Crystal, Space group, Case, Method, Remark, Highest zone-center phonon [cm⁻¹], observed
In2Hf4CN, P-3m1, -, PET-OMat-S (machine-learned potential), without LO-TO splitting, 611, -
ordered Si0.5Ge2.5N4, Pm, "ε_[001] = +1.5%, uniaxial", PBEsol, without LO-TO splitting, 929, -
FeBi2LuO6, R3, -, PET-OMat-S (machine-learned potential), without LO-TO splitting, 621, -
LiBaP, P-62m, "+2.4% biaxial strain in the (0001) plane, other dimensions held", MACE-MPA-0 (machine-learned potential), without LO-TO splitting, 252, -
ordered CdS0.5Se0.5, P-4m2, +1.5% biaxial strain parallel to (001), PBEsol, without LO-TO splitting, 250, -
ordered HgS0.5Se0.5, P3m1, "ε_[0001] = +1%, uniaxial", PBEsol, without LO-TO splitting, 242, -
K5AuPSb, P63mc, -, PET-MAD-S 1.6+D3(BJ) (machine-learned potential), without LO-TO splitting, 339, -
NbTiC2, P4/mmm, P = 4.5 GPa, PBE, without LO-TO splitting, 609, -
Al2YLaO6, R32, -, LAK, without LO-TO splitting, 762, -
Ga3AsSb2, I-4m2, "ε_[001] = +2.4%, uniaxial", MACE-MPA-0+D3(BJ) (machine-learned potential), without LO-TO splitting, 234, -
Mg4CBr4, I4/mmm, -, PET-OMat-S (machine-learned potential), without LO-TO splitting, 465, -
B2 nickel monoaluminide, Pm-3m, "ε_[111] = +1%, uniaxial", PBE, without LO-TO splitting, 292, -
ZrCe3O8, C2/m, -, SevenNet-l3i5 (machine-learned potential), without LO-TO splitting, 564, -
AlPO4, I-4, +1.2% uniaxial strain along [110], MACE-MPA-0 (machine-learned potential), without LO-TO splitting, 1087, -
ordered NaAuTe0.5Se0.5, P4mm, -, LDA, without LO-TO splitting, 181, -
dipotassium disilicate (K2Si2O5), I4_1/a, -, MACE-MPA-0 (machine-learned potential), without LO-TO splitting, 1095, -
FeNiPBr, -, "ultrathin sheet, uniaxial strain εyy = -0.8%, y in-plane and ⊥ shortest lattice vector", PET-OMat-S (machine-learned potential), without LO-TO splitting, 373, -
ditantalum pentoxide (Ta2O5), Cmmm, +1.6% biaxial strain parallel to (001), PBEsol, without LO-TO splitting, 780, -
SnMo2WSe8, P-6m2, -, GFN1-xTB (tight binding), doubtful: it relaxed to a cell whose proportions differ from the given one's by over 8%; without LO-TO splitting, 292, -
CdBeSi2P4, I-4, P = 8 GPa, PBE, without LO-TO splitting, 576, -
lonsdaleite germanium, -, under +2.4% shear between [11-20] and [0001], Tersoff (force field), without LO-TO splitting, 335, "unstrained Ge (4-layer polytype, P63/mmc): highest zone-centre phonon 299 cm⁻¹ (powder, Raman)"
cubic SrTiO3, Pm-3m, on the lattice of BaTiO3, PET-OMat-S+D3(BJ) (machine-learned potential), without LO-TO splitting, 469, "unstrained SrTiO3 (cubic perovskite, Pm-3m): highest zone-centre phonon 546 cm⁻¹ (earlier experimental reports)"
ordered Ca0.5Sr0.5SnO3, P4/mmm, P = 4 GPa, rigid-ion Morse (force field), without LO-TO splitting, 870, -
ordered Si0.5Ge0.5, P3m1, +1.2% biaxial strain parallel to (0001), PBEsol, without LO-TO splitting, 464, "Si0.5Ge0.5 (diamond-type random alloy, Fd-3m): highest zone-centre phonon 490 cm⁻¹ (film, 300 K, Raman scattering)"
PbCdAs2, P-4m2, P = 4 GPa, PET-MAD-S 1.6 (machine-learned potential), without LO-TO splitting, 222, -
CdI2-type platinum(IV) selenide, -, P = 2 GPa, LDA, without LO-TO splitting, 222, -
ordered Ge0.5Si0.5O2, Cmmm, +2% biaxial strain parallel to (001), PBE+D3(BJ), without LO-TO splitting, 825, -
ZrFe2BaO6, P4/mmm, -, rigid-ion Morse (force field), without LO-TO splitting, 881, -
InGa2AlO6, R3, -, MACE-MPA-0+D3(BJ) (machine-learned potential), without LO-TO splitting, 667, -
MgInAlO4, R3m, -, PBE, without LO-TO splitting, 683, -
rhombohedral barium metatitanate, -, +0.8% biaxial strain parallel to (10-10), PBE, without LO-TO splitting, 553, "unstrained BaTiO3 (R3m): highest zone-centre phonon 522 cm⁻¹ (single crystal, Raman scattering)"
TiGe, F-43m, -, SevenNet-0 (machine-learned potential), without LO-TO splitting, 260, -